formula, symmetry, case, functional, remark, result, measured
NiAsSe, P2_13, -, r²SCAN, -, lattice parameter a 5.843 Å, a = 5.847 Å (diffraction)
"polar orthorhombic Hf0.5Zr0.5O2 whose cation sites are 6.25% Al and 3.12% Ce, with 1.56% of the O sites vacant to compensate", -, "fully relaxed, single Zr15Hf14Al2CeO63 SQS", PBEsol, not checked against measurements, lattice parameter a 5.240 Å; lattice constant b 5.029 Å; lattice parameter c 5.044 Å, -
"(Mg, Hf)-codoped w-AlN with Mg on 16.7% and Hf on 16.7% of cation sites", -, "fully relaxed, single Al32Mg8Hf8N48 SQS", HSE06, not checked against measurements, lattice parameter a 3.240 Å; lattice parameter c 5.029 Å, -
LaBi, Fm-3m, -, PBEsol, "without dispersion, so weakly bound layers or chains may lie too far apart", lattice parameter a 6.558 Å, a = 6.57 Å (NaCl type (B1))